Relaxed structures from a DFT study of Ru on La's site in La2O3 (P-3m1)

They can include metastable forms and reference structures, such as a clean host or a free molecule. Learned potentials proposed many of the starting structures, and made any amorphous part.

A periodic cell (La23O36Ru, charge +3, atomic moments summing to 1.9 μB), relaxed in r2SCAN with forces of up to 0.18 eV/Å left:
60
Lattice="7.8705 0 -6.1266 -3.9353 6.8161 -6.1266 3.9353 6.8161 6.1266" pbc="T T T"
O 5.319 8.28 -9.995
O 5.92 5.713 -8.426
O 1.852 5.814 -8.309
La 3.838 4.668 -7.715
La 5.863 7.827 -7.49
La 1.885 8.059 -7.529
O 3.93 9.063 -7.184
O 2.162 3.434 -6.136
O 4.149 6.454 -6.066
O 7.816 6.526 -6.137
O -0.272 7.013 -6.115
O 6.102 10.541 -6.07
O 7.851 0.579 -6.033
O 6.496 3.129 -6.025
Ru 7.875 2.275 -4.896
La 3.968 2.238 -4.67
La -1.973 5.731 -4.683
La 2.099 5.577 -4.65
La 6.028 5.626 -4.585
La -0.074 8.999 -4.6
La 3.939 9.08 -4.64
La 7.897 9.229 -4.645
La 5.879 12.605 -4.636
O 0.004 4.59 -4.14
O 4.088 4.487 -3.961
O 1.981 7.904 -4.018
O 5.936 7.981 -4.009
O 3.888 11.36 -4.033
O 7.838 11.509 -3.983
O 6.442 1.513 -3.88
O 7.913 3.997 -3.855
O -0.002 2.281 -2.453
O 3.923 2.24 -2.281
O 9.834 5.697 -2.267
O 2.013 5.57 -2.213
O -0.048 8.923 -2.166
O 7.941 9.188 -2.211
O 1.857 12.498 -2.234
O 6.071 5.715 -2.134
O 3.937 9.091 -2.073
La -0.018 4.504 -1.651
La 1.912 1.155 -1.646
La 4.081 4.574 -1.576
La 1.987 7.831 -1.553
La 5.995 8.02 -1.556
La 9.892 7.97 -1.633
La -0.047 11.216 -1.581
La 3.833 11.401 -1.581
La 8.008 4.515 -1.449
O 3.861 6.652 -0.03
O 8.171 6.971 0.025
O 1.87 10.387 -0.011
O 1.397 3.084 0.097
O 5.489 3.374 0.063
La 3.927 9.091 1.35
La 1.907 5.642 1.471
La 5.764 5.626 1.46
O 1.934 7.924 1.986
O 5.932 7.931 1.976
O 3.817 4.441 2.143

A periodic cell (La23O36Ru, charge +5), relaxed in DD-RSH-CAM with forces of up to 0.11 eV/Å left:
60
Lattice="7.8705 0 -6.1266 -3.9353 6.8161 -6.1266 3.9353 6.8161 6.1266" pbc="T T T"
O 5.29 8.297 -9.911
O 5.946 5.754 -8.488
O 1.857 5.83 -8.293
La 3.849 4.693 -7.768
La 1.9 8.084 -7.548
La 5.891 7.79 -7.404
O 3.957 9.057 -7.215
O 6.446 3.106 -6.08
O 2.206 3.382 -6.109
O 4.213 6.424 -6.063
O 7.804 6.433 -6.128
O -0.294 7.037 -6.102
O 6.077 10.604 -6.063
O 7.877 0.734 -5.942
Ru 7.839 2.288 -4.898
La 3.844 2.216 -4.655
La 2.172 5.545 -4.653
La -1.892 5.629 -4.741
La 6.004 5.735 -4.555
La 0.068 8.975 -4.617
La 3.947 9.127 -4.642
La 7.903 9.291 -4.637
La 5.845 12.581 -4.607
O 0.06 4.573 -4.147
O 4.146 4.46 -3.975
O 2.052 7.881 -4.037
O 5.942 8.03 -4.042
O 3.864 11.394 -4.02
O 7.849 11.546 -4.002
O 6.468 1.55 -3.936
O 7.832 3.835 -3.929
O -0.099 2.311 -2.351
O 3.911 2.24 -2.264
O 9.778 5.638 -2.327
O 2.065 5.557 -2.23
O -0.037 8.885 -2.178
O 7.947 9.213 -2.239
O 1.805 12.501 -2.177
O 6.096 5.746 -2.141
O 3.942 9.116 -2.089
La 0.021 4.586 -1.732
La 9.796 7.897 -1.711
La 1.901 1.166 -1.623
La 4.135 4.571 -1.604
La 2.041 7.829 -1.599
La 5.992 8.075 -1.587
La -0.078 11.164 -1.636
La 3.821 11.418 -1.604
La 8 4.519 -1.373
O 3.815 6.638 0.01
O 8.189 6.977 0.027
O 1.891 10.38 0.039
O 5.542 3.375 0.068
O 1.336 3.01 0.175
La 1.942 5.676 1.42
La 3.892 9.078 1.408
La 5.713 5.626 1.512
O 1.901 7.912 1.995
O 3.804 4.408 2.127
O 5.859 7.923 2.055
